Simulation summary

* B3 AgBr: PET-MAD-S 1.6 (machine-learned potential) volume per atom 30.5 Å3/atom [expt.: AgBr (Fm-3m): volume = 24.07 Å³/atom (diffraction)]
* Heusler LiNi2Sn: PBE DOS near EF (about ±0.2 eV) 0.636 states/eV per atom, mean Fermi speed 5.216 10⁵ m/s
* MnPS3 (space group C2/m): LDA (remark: not the ground state) highest spin magnetic moment among all atomic sites 4.399 μB [expt.: ordered moment = 4.43 μB (monoclinic layered, antiferromagnetic, for Mn, neutron powder diffraction)]
* CsCl-type FeTi: PET-OMat-S (machine-learned potential) volume per atom 12.9 Å3/atom [expt.: volume = 13.18 Å³/atom (diffraction)]